Calculated properties

With HSE06, we obtain for Rh3Al5 [P-6m2] an E_form of -0.7 eV per atom.

With HSE06, we obtain for In4Al3P2Sb5 [R3m] a volume per atom of 30 Å^3/atom.

With r2SCAN, we obtain for eta-AuSn4 [Ccce] ([001] axis strained uniaxially by -0.8%) a volume per atom of 25 Å^3/atom. When unstrained AuSn4 (Aea2) is measured, the volume is 24.84 Å³/atom (diffraction).

Calculations on Ca [Im-3m] with PBEsol yield a density of electronic states g(E) within roughly 0.2 eV on either side of the Fermi level of 1.693 states/eV per atom, an avg. Fermi velocity v_F of 2.982 10⁵ m/s and an energy relative to the face-centred cubic (fcc) structure of 13.98 meV/atom.

Calculations on LaScRu [P4/nmm] with rSCAN yield an E_form of -0.4 eV per atom.

Calculations on ZnN6 [P21/c] (-1.5% uniaxial strain along [010]) with r2SCAN+D3(BJ) yield a volume per atom of 13 Å^3/atom.

With HSE06, we obtain for ordered AgI0.75Cl0.25 [Pm-3m] a computed energy band gap of 1.4 eV.

With r2SCAN+SOC, we obtain for ZrMo3CN3 [P3m1] a density of electronic states g(E) within roughly 0.2 eV on either side of the Fermi level of 0.369 states/eV per atom.

With HSE06+D3(BJ), we obtain for TaWV2S8 [Pmm2] (biaxially strained by +2.4% in the (010) plane) a volume per atom of 18 Å^3/atom.

Calculations on Pd3Se2 [R32] with PBEsol yield a density of electronic states g(E) within roughly 0.2 eV on either side of the Fermi level of 0.352 states/eV per atom, a G_H of 35.09 GPa, an E_Hill of 95.02 GPa, a C11 of 167.0 GPa, a C12 of 108.9 GPa and a C13 of 66.68 GPa.

With r2SCAN, we obtain for WRu3Ge4 [R3] a min. optical phonon freq. at Γ (imag. as negative) of 99.24 cm^-1.

Calculations on PdSn [Pnma] with AM05 yield a volume per atom of 19 Å^3/atom. Experiment gives PdSn (Pnma) a volume of 18.74 Å³/atom (diffraction).

Calculations on TeSeO4 [Pmc21] with r2SCAN+D3(BJ) yield a volume per atom of 15 Å^3/atom. Experimentally, TeSeO4 (P1) has a volume of 15.14 Å³/atom (diffraction).

With PBEsol, we obtain for ScInAuAl [Pmmm] a bulk modulus B of 100 GPa.

Calculations on Cs2KLa3TeSe5 [Cm] with PET-MAD-S 1.6 (machine-learned potential) yield a bulk modulus B of 32 GPa.

With PBEsol, we obtain for KNa5O2S [Cm] (remark: doubtful) a directional harmonic mean hole mass ⟨1/m_h*⟩⁻¹ of 6.295 m0.